DFT results

NiZnInBi (space group P3m1), (11$\bar{2}$0) face, 8.6 Å thin film
functional: AM05
density of states within about 0.2 eV of the Fermi level: 0.604 states/eV per atom

TiVO$_4$ (space group Cmmm)
functional: GGA-PBE
density of states within about 0.2 eV of the Fermi level: 0.483 states/eV per atom
spin polarisation near the Fermi level: 99.61 %
largest spin moment on one atom: 0.765 μB

AlBN2, Zn substituting for B in a sheet, substitution level 1/8
functional: HSE
electron affinity: 5.47 eV

RbLiO (space group P6$_3$/mmc)
functional: MACE-MPA-0 (machine-learned potential)
volume: 15.9 Å³ per atom
measured: RbLiO (Pnma): volume = 17.11 Å³/atom (diffraction)

tetragonal SiS$_2$, neutral S vacancy defect (Vac$_\text{S}$), in the silicon-rich limit, using a cell of 24 atoms
functional: r²SCAN
defect formation energy: 1.41 eV

h-ScN (space group P63/mmc)
functional: GGA-PBEsol
lattice constant a: 3.691 Å
lattice constant c: 4.451 Å
density: 3.729 g/cm³
mean distance to the nearest neighbour: 2.131 Å
shortest distance between two atoms: 2.131 Å
measured: ScN (Fm-3m): density = 4.298 g/cm³ (X-ray)

cubic BaSnO$_3$ (space group Pm$\bar{3}$m)
functional: GGA-PBEsol
shear modulus (Hill average): 97.06 GPa
Young's modulus (Hill average): 239.3 GPa
elastic constant C11: 281.8 GPa
elastic constant C12: 83.11 GPa
elastic constant C44: 95.55 GPa
Poisson's ratio (Hill average): 0.233
measured: shear modulus = 99.9 GPa (ceramic, 298 K, 95% dense), Young's modulus = 244 GPa (cubic, ceramic), Poisson's ratio = 0.22 (ceramic, 298 K, 95% dense, derived from measured E and G)

Fe3CoNi8 (space group Pmmm)
functional: SCAN
remark: doubtful: it includes the strain energy of another functional's geometry
energy of formation: -0.15 eV per atom

B1 NbC, (110) face, 7.9 Å thin film
functional: GGA-PBEsol
density of states within about 0.2 eV of the Fermi level: 0.509 states/eV per atom

cubic Ti$_2$C, (001) face, 8.6 Å thin film
functional: GGA-PBEsol
remark: doubtful: it includes the strain energy of another functional's geometry
surface energy: 2.14 J/m²

CoSi$_2$ (space group P4/mmm), (110) face, 9.5 Å thin film
functional: GGA-PBEsol
surface energy: 1.37 J/m²

γ-MoC (space group P$\bar{6}$m2)
functional: r²SCAN
remark: doubtful: it includes the strain energy of another functional's geometry
energy of formation: -0.22 eV per atom
measured: formation enthalpy = -8.4 kJ/mol, or -0.0435 eV/atom (simple hexagonal, 298 K)

2H-WSe2 (space group P63/mmc), neutral W-on-Se antisite, under +0.5% of biaxial strain in the (0001) plane, 24-atom cell, W-rich
functional: rev-vdW-DF2
remark: doubtful: the run may have ended in a false, metastable or unconverged electronic or spin state
defect formation energy: 4.91 eV

Ni$_3$Ge$_2$ (space group P$\bar{6}$m2), (11$\bar{2}$0) face, 3.9 Å thin film
functional: PET-OMat-S (machine-learned potential)
surface energy: 1.16 J/m²

Si (space group I-43m), neutral Si vacancy (site 3 of 4), 46-atom cell, from the pure elements
functional: GGA-PBE
remark: doubtful
defect formation energy: 3.65 eV

CrS$_2$ (space group I$\bar{4}$2d), (110) face, 9.0 Å thin film
functional: vdW-DF-cx
work function: 5.57 eV

Pb4SnSe5 (space group C2/m), neutral Pb vacancy (site 2 of 2), 30-atom cell
functional: GGA-PBEsol
remark: doubtful: the moment doesn't fit the electron count, so bands are partly filled on this k-mesh
net spin moment of the cell: 0.723 μB
largest spin moment on one atom: 0.055 μB

Ti$_3$F$_6$Br$_4$Cl$_2$ (space group C2/m)
functional: PBE+D3(BJ)
mean distance from Cl to its nearest neighbour: 2.243 Å
mean distance from Br to its nearest neighbour: 2.400 Å

PtSSe, neutral Se vacancy defect (Vac$_\text{Se}$) in a sheet, vs. pure elements, 36 atoms/cell
functional: PET-OMat-S (machine-learned potential)
defect formation energy: 1.65 eV

HfNbSnS6 (space group P3m1), P substituting for S (site 5 of 6), 1 in 24
functional: PBE+D3(BJ)
remark: doubtful
substitution energy: 1.48 eV

ZnIn$_2$S$_4$ (space group I4$_1$/amd), neutral S vacancy defect (Vac$_\text{S}$), vs. pure elements, 28 atoms/cell
functional: GGA-PBEsol
defect formation energy: 2.60 eV

2H-GaAs, (10$\bar{1}$0) face, 3.4 Å thin film
functional: revPBE+D3(BJ)
ionization potential: 5.13 eV
measured: GaAs (F-43m): ionisation energy = 5.47 eV (vacuum-cleaved surface)

ordered Li$_3$Cd$_{0.5}$Zn$_{0.5}$ (space group R$\bar{3}$m), Li-site Mn (Mn$_\text{Li}$) (next to 1 Cd, 10 Li and 3 Zn), substitution level 1/24
functional: LAK
density of states within about 0.4 eV of the Fermi level: 0.327 states/eV per atom
spin polarisation near the Fermi level: -4.49 %
net spin moment of the cell: 4.663 μB
largest spin moment on one atom: 4.228 μB

Z phase (NbCrN)
functional: GGA-PBEsol
density of states within about 0.2 eV of the Fermi level: 0.378 states/eV per atom